GFN1-xTB (tight binding) predicts that the point defect P_Si (site 3 of 15) in GeSi₁₅ (space group Cm, no. 8) (1 in 45) has a calculated gap between filled and empty levels of 0.000 eV. SCAN predicts that the neutral point defect V_F in CrF₃ (space group R3̄c, no. 167) (32-atom cell, Cr-rich) (remark: doubtful: it includes the strain energy of another functional's geometry) has a formation energy of 1.09 eV. DFT (LDA) predicts that Li substituting for Cu in theta-CuGa2 (space group P4/mmm) (1 in 8) has a substitution energy of -0.29 eV. DFT-PBEsol predicts that RuMo₃Si₈ (space group Cmmm, no. 65) has a lattice constant a of 6.838 Å, a lattice constant b of 14.81 Å and a lattice constant c of 3.537 Å. PET-MAD-S 1.6 (machine-learned potential) gives TaNbAs₂P₂ (space group Cm, no. 8) a volume of 17.1 Å³ per atom. DFT-PBE predicts that the (010) facet of cotunnite (PbCl₂) (6.7 Å film) has an electron affinity of 4.46 eV. r²SCAN+rVV10 gives CrReO₆ (space group P2₁/m, no. 11) (remark: doubtful: it includes the strain energy of another functional's geometry) a formation energy of -1.50 eV per atom. DFT (LDA) gives TiSiO₄ (space group Cmmm, no. 65) a calculated band gap of 0.96 eV. DFT-PBE predicts that TaTiV₂Si₈ (space group C222, no. 21) has a density of 5.634 g/cm³, a mean distance to the nearest neighbour of 2.506 Å, a lattice constant a of 8.196 Å, a lattice constant b of 8.522 Å, a lattice constant c of 4.687 Å and a mean distance from Ti to its 10 nearest neighbours of 2.630 Å. DFT-PBE predicts that a slab cut parallel to the (001) plane of Fe₂Ni₃ (about 13 Å thick ({110} on the underlying cubic axes), with Co for the outermost Ni) has a work function of 4.26 eV. DFT (LDA) gives a 2D slab of HfZrSeS₅ (space group Pm, no. 6) (1 layer) an ionization potential of 5.83 eV. AM05 predicts that a slab cut parallel to the (111) plane of NbZn₃ (about 9 Å thick) has a density of states within about 0.2 eV of the Fermi level of 0.687 states/eV per atom. DFT (LDA) predicts that a 2D slab of Pt₃S₂Se₄ (space group C2/m, no. 12) (2 layers) has an electron affinity of 4.95 eV. WC gives the Mo(110) surface (4.4 Å film) a work function of 4.48 eV. Measurements on it find a work function of 4.95 eV ((110) face). HSE06@PBE gives the (001) surface of Na3AsS4 (space group P-421c) (10.8 Å film) a calculated smallest direct gap of 2.918 eV. WC predicts that the Sc₄InN₅(110) surface (space group I4/mmm, no. 139) (4.5 Å film) (remark: doubtful: it includes the strain energy of another functional's geometry) has a surface energy of 1.29 J/m². HSE06+D3(BJ)-ATM gives the (010) surface of Mg2Zn3Te5 (space group R3m) (6.6 Å film) a calculated smallest direct gap of 2.880 eV. MACE-MPA-0 (machine-learned potential) predicts that FeCoNi₂ (space group Pmmm, no. 47) has a bulk modulus of 202 GPa. HSE06@PBE gives the CdZnSSe(010) surface (space group Pmc2₁, no. 26) (14.1 Å film) a calculated smallest direct gap of 2.266 eV. In experiments on Cd0.5Zn0.5S0.5Se0.5 (wurtzite, P63mc), the band gap is 2.45 eV (film, 300 K, optical transmission). LAK gives the SnPbS₂(110) surface (space group P4/mmm, no. 123) (11.8 Å film) an electron affinity of 2.87 eV. DFT-PBEsol predicts that Sc substituting for V in rock-salt VC (space group Fm-3m) (1 in 16) has a substitution energy of 0.35 eV. DFT-PBEsol predicts that the point defect Cl_O in MgCr₂O₄ (space group I4₁/amd, no. 141) (1 in 16) has a substitution energy of 4.31 eV. BLYP predicts that a neutral Al vacancy in LiAlO2 (space group P41212) (32-atom cell, from the pure elements) (remark: doubtful: it includes the strain energy of another functional's geometry) has a formation energy of 12.76 eV. HSE06@PBE predicts that BaZnAsF (space group P4/nmm, no. 129) has a calculated smallest direct gap of 0.933 eV. PBE+D3(BJ) gives SnPtS4 (space group P2/m) a calculated smallest direct gap of 1.060 eV. PBE+D3 gives Mg3H2Cl4 (space group I4/mmm) a mean electron effective mass of 0.39 electron masses. r²SCAN+D3(BJ)-ATM predicts that Ga₃PAs₂ (space group Imm2, no. 44) (remark: doubtful: it includes the strain energy of another functional's geometry) has a formation energy of -0.46 eV per atom. MS2 predicts that the ferroelectric NaNO₂(010) surface (13.5 Å film) has an electron affinity of 4.21 eV. TPSS predicts that H₄MnO₂Br₂ (space group C2/m, no. 12) (remark: doubtful: it includes the strain energy of another functional's geometry) has a formation energy of -0.93 eV per atom. PET-OMAD-S (machine-learned potential) gives the WAs(101̄0) surface (space group P6₃mc, no. 186) (10.5 Å film) a surface energy of 0.12 J/m². DFT-PBE predicts that the Zr₃N₂(0001) surface (space group R3̄c, no. 167) (7.9 Å film) has a work function of 4.37 eV. DFT-PBE gives ZrAl₂Ru₃ (space group P3̄m1, no. 164) a formation energy of -0.69 eV per atom.